First-principles data

PET-OMat-S (machine-learned potential) gives In3Al4Sb7 (R3m) a volume of 32.8 Å³/atom.
SCAN+rVV10 gives tetragonal PdO (P42/mmc) a volume of 12.3 Å³/atom. Experimentally, PdO (P42/mmc) has a volume of 12.23 Å³/atom (diffraction).
PET-OMAD-S (machine-learned potential) predicts that ZnHg4S3Se2 (R3m) has a volume of 25.4 Å³/atom.
SevenNet-0 (machine-learned potential) predicts that YTl2BiSe2S2 (P2/m) has a volume of 28.7 Å³/atom.
DFT (PBEsol) gives Li4Cs4Te3Se (I4mm) a volume of 32.4 Å³/atom.
r2SCAN+SOC gives TiNb2Mo5 (I4/mmm) a volume of 16.1 Å³/atom.
rVV10 predicts that VSnS4 (P2/m) has a volume of 20.9 Å³/atom.
r2SCAN meta-GGA gives α-ZrSi (Pnma) a volume of 17.7 Å³/atom. In the lab, it shows a volume of 17.41 Å³/atom (diffraction).
PET-OMAD-S (machine-learned potential) predicts that NbTaMg4N6 (C2) has a volume of 12.2 Å³/atom.
BLYP predicts that Y4C2SbAs (P-6m2) has a volume of 22.2 Å³/atom.
PET-MAD-S 1.6 (machine-learned potential) gives BiAgBaTe3 (P2_1/m) a volume of 34.9 Å³/atom.
r2SCAN meta-GGA gives NiNb2O6 (nickel niobate) (C2/m) a volume of 12.1 Å³/atom. As measured, NiNb2O6 (Pbcn) has a volume of 11.09 Å³/atom (diffraction).
TM predicts that Ti2IrCu5 (C222) has a volume of 12.8 Å³/atom.
MS-PBEl predicts that GaZn2Zr (Fm-3m) has a volume of 16.6 Å³/atom.
r2SCAN meta-GGA gives CrB-type YGe (Cmcm) (uniaxial [100] strain of -1.2%) a volume of 22.6 Å³/atom.
DFT (PBEsol) predicts that calcite calcium carbonate (under biaxial strain of +0.75% in the (10-10) plane) has a volume of 12.3 Å³/atom. Experiment gives unstrained CaCO3 (R-3c) a volume of 12.27 Å³/atom (diffraction).
DFT (PBEsol) predicts that half-Heusler ScAuSn (F-43m) (at 4 GPa) has a volume of 21.2 Å³/atom. As measured, ScAuSn (F-43m) at ambient pressure has a volume of 22.04 Å³/atom (diffraction).
DFT (PBEsol) predicts that CuMnCa3O5 (Imm2) has a volume of 12.0 Å³/atom.
r2SCAN meta-GGA gives MoTa5 (P-3m1) a volume of 17.6 Å³/atom.
HSE06 hybrid DFT predicts that LaMg3 (I4/mmm) has a volume of 27.4 Å³/atom. Experimentally, LaMg3 (Fm-3m) has a volume of 26.16 Å³/atom (diffraction).
r2SCAN meta-GGA predicts that Ag2LaCd (R-3m) has a volume of 23.8 Å³/atom.
rev-vdW-DF2 predicts that AlWNb (I4mm) has a volume of 16.5 Å³/atom.
rVV10 predicts that Cd3NCl2I (Pm) has a volume of 27.4 Å³/atom.
r2SCAN meta-GGA gives orthorhombic ruthenium diboride a volume of 9.0 Å³/atom. Measurements on it find a volume of 8.97 Å³/atom (diffraction).